First-principles data

DFT (LDA) run on tetragonal Al1 Fe2 Ga1 Ir2 Mn2 (P-4m2) finished: magnetic moment = 0.69 μB per atom
DFT-r2SCAN run on rhombohedral C4 Zr5 (R-3m), (10-11) surface, film 11.5 angstroms in thickness finished: surface energy = 3.22 J/m²
r2SCAN+D3(BJ) run on rhombohedral Be1 Cd2 Te8 Zn5 (R3m), neutral Te on the Cd site (site 2 of 2), 48 atoms/cell finished: net spin moment of the cell = 2 μB, largest spin moment on one atom = 0.679 μB
DFT-r2SCAN run on tetragonal Al4 Mn2 Sc1 (I4/mmm) (remark: doubtful) finished: orbital moment of the most magnetic element = 0.016 μB
MVS run on hexagonal C2 In1 Mg1 Zr4 (P-6m2), neutral Mg-site vacancy, 32 atoms/cell finished: density of states within about 0.4 eV of the Fermi level = 0.435 states/eV per atom
DFT-r2SCAN run on ZrNiCuSi2 (I-4m2) finished: formation energy = -0.70 eV per atom
mBEEF run on hexagonal Al1 B6 Hf2 (P6/mmm), (10-10) surface, film 13.9 angstroms in thickness finished: density of states within about 0.2 eV of the Fermi level = 0.282 states/eV per atom
DFT-PBEsol run on monoclinic Ni2 Si3 Sn1 Sr2 (Cm) finished: density of states within about 0.4 eV of the Fermi level = 0.449 states/eV per atom
HSE12s run on orthorhombic Ca1 Sb2 (Fddd) (remark: doubtful) finished: density of states within about 0.4 eV of the Fermi level = 0.239 states/eV per atom
DFT (LDA) run on AgCl (P42/mnm) finished: formation energy = -0.45 eV per atom; vs lab value: AgCl (cerargyrite, Fm-3m): formation enthalpy -0.65849 eV/atom (298 K)
DFT-r2SCAN run on Ca8As5Se (I-4), Bi substituting for As (site 1 of 2), 1 in 10 finished: lattice constant a = 8.994 Å, lattice constant c = 8.961 Å, mean distance from the doped site to its 8 nearest neighbours = 3.219 Å, change in volume per atom = 2.217 %
DFT-r2SCAN run on tetragonal Ta1 V1 W4 (P4/mmm), (110) surface, film 6.7 angstroms in thickness finished: work function = 4.87 eV
DFT-r2SCAN run on SrAu2AgZn2 (P-3m1), (10-10) surface, 15.4 Å film finished: density of states within about 0.2 eV of the Fermi level = 0.350 states/eV per atom
DFT-HSE06 run on monoclinic Ge3 Sb2 Se2 Te4 (Cm), neutral Se on the Sb site (site 2 of 2), 33-atom supercell, elemental reference states (remark: doubtful: it includes the strain energy of another functional's geometry) finished: formation energy = 1.02 eV
DFT-PBEsol run on triclinic Ir6 Ni1 Pd1 Pt4 (P-1) finished: volume = 14.1 Å³ per atom
HSE12s run on orthorhombic Cl3 F1 K2 V1 (Immm) (remark: not the ground state) finished: largest spin moment on one atom = 2.432 μB
SevenNet-l3i5 (machine-learned potential) run on orthorhombic As2 Ga3 In3 P4 (Pmm2), neutral In-site vacancy (next to 4 P), 24-atom supercell, elemental reference states finished: formation energy = 3.56 eV
DFT (LDA) run on rhombohedral F6 Ti1 Zr1 (R-3m), substitutional Hf impurity at the Zr site, 1 in every 4 substituted finished: density of states within about 0.4 eV of the Fermi level = 0.468 states/eV per atom, net spin moment of the cell = 0.000 μB, largest spin moment on one atom = 1.403 μB
PET-OMat-S (machine-learned potential) run on La2YIn3Te6 (C2/m), (010) surface, 13.3 Å film finished: surface energy = 0.41 J/m²
DFT-HSE06 run on triclinic Cu1 O6 Y3 (P-1), (110) surface, film 5.8 angstroms in thickness finished: calculated smallest direct gap = 2.580 eV
DFT-PBEsol run on rhombohedral Ag3 Pt3 Te8 (R-3m), neutral Ag on the Te site (next to 1 Ag and 3 Pt), 28-atom supercell, elemental reference states finished: formation energy = 1.56 eV
SOGGA run on Y3PbGeSi2 (P-1) finished: density of states within about 0.4 eV of the Fermi level = 0.461 states/eV per atom
DFT-r2SCAN run on monoclinic La2 O7 Ti2 (C2/m), (110) surface, film 17.3 angstroms in thickness finished: ionization energy = 6.38 eV
DFT-r2SCAN run on monoclinic Ga1 In1 N6 Sc4 (Pm), substitutional O impurity at the N site (next to 1 In and 5 Sc), 1 in every 12 substituted finished: substitution energy = -2.37 eV
optB88-vdW run on trigonal Ga2 Ir2 Mg1 Sc1 (P-3m1), (11-20) surface, film 6.5 angstroms in thickness finished: density of states within about 0.2 eV of the Fermi level = 0.464 states/eV per atom
DFT-r2SCAN run on monoclinic As4 Si2 Sr3 (C2/c) finished: volume = 27.2 Å³ per atom; vs lab value: volume 26.78 Å³/atom (diffraction)
HSE06+D3 run on monoclinic Hf1 Pt1 Se6 Sn1 (Cm), 2D sheet, 1 layer thick finished: calculated band gap = 1.60 eV
MS0 run on Ir5RhAl6 (Cmmm), (010) surface, 12.7 Å film (remark: doubtful: it includes the strain energy of another functional's geometry) finished: surface energy = 2.19 J/m²
DFT-r2SCAN run on tetragonal Co5 Mn4 Ni1 (P4/mmm), neutral Ni-site vacancy, 40-atom supercell, elemental reference states finished: formation energy = 2.06 eV
DFT-PBEsol run on monoclinic Cd5 Hg3 Se4 Te4 (Pm), substitutional Cl impurity at the Te site (site 1 of 4), 1 in every 8 substituted finished: calculated gap between filled and empty levels = 0.000 eV
DFT (LDA) run on hexagonal Cl1 Sb1 Se1 (P6_3mc), substitutional As impurity at the Se site, 1 in every 18 substituted (remark: doubtful: the moment doesn't fit the electron count, so bands are partly filled on this k-mesh) finished: net spin moment of the cell = 0.630 μB, largest spin moment on one atom = 0.064 μB
SCAN+rVV10 run on monoclinic S8 Sn1 Ti2 Zr1 (P2/m), neutral Sn on the Ti site (site 2 of 2), 24-atom supercell, elemental reference states (remark: doubtful: it includes the strain energy of another functional's geometry) finished: formation energy = 3.57 eV